Within LDA+SOC, MoRhNi [No. 194] (keeping the TaRhNi lattice) is found to have a net magnetic moment of 0.02 μB per atom.
Within HSE06, In5P4Sb [No. 119] (-3% (001) biaxial strain, out-of-plane dimension fixed) is found to have a calculated band gap of 0.97 eV.
CaCdOTe [No. 186] was studied in SG4, where its elastic constant C13 equals 35.71 GPa, its elastic constant C33 equals 76.57 GPa, its elastic constant C44 equals 23.38 GPa, its Poisson's ratio (Hill average) equals 0.310, its longitudinal speed of sound in a polycrystal equals 3.941 km/s and its transverse speed of sound in a polycrystal equals 2.069 km/s.
Within LDA, Tl2ICl [No. 6] is found to have a volume of 32.2 Å³ per atom.
Cs2RuBr6 [Fm-3m] was studied in r2SCAN, where its net magnetic moment equals 0.22 μB per atom.
Within PBEsol, MnRuZn4 [No. 123] is found to have a density of 8.750 g/cm³, a mean distance to the nearest neighbour of 2.573 Å, a lattice constant a of 2.851 Å, a lattice constant c of 9.750 Å and a mean distance from the Ru site to its 12 nearest neighbours of 2.669 Å.
Within r2SCAN, Ta5Cu [No. 10] is found to have a lattice constant a of 4.477 Å, a lattice constant b of 4.477 Å, a lattice constant c of 5.585 Å, a density of 15.67 g/cm³, a mean distance to the nearest neighbour of 2.780 Å and a mean distance from Cu to its 8 nearest neighbours of 2.784 Å.
Within r2SCAN, MgSrNF [No. 160] (remark: doubtful: two programs disagree under PBEsol) is found to have a volume of 18.0 Å³ per atom.
CaHgSe2 [No. 166] was studied in DD-PBE0, where its calculated smallest direct gap equals 1.334 eV.
In experiments on TiNi (P21/m), the volume is 13.64 Å³/atom (diffraction). Within r2SCAN, B19 TiNi [No. 51] is found to have a volume of 13.4 Å³ per atom.
Al5N2P3 [No. 160] (keeping the Al5N2As3 lattice) was studied in r2SCAN (remark: doubtful: the gap is so narrow that the bands may be crossed or inverted), where its calculated smallest direct gap equals 0.108 eV.
Within PBEsol, Al4N3Sb [No. 156] (at 3 GPa) (remark: without LO-TO splitting) is found to have a highest zone-center phonon frequency of 784 cm⁻¹.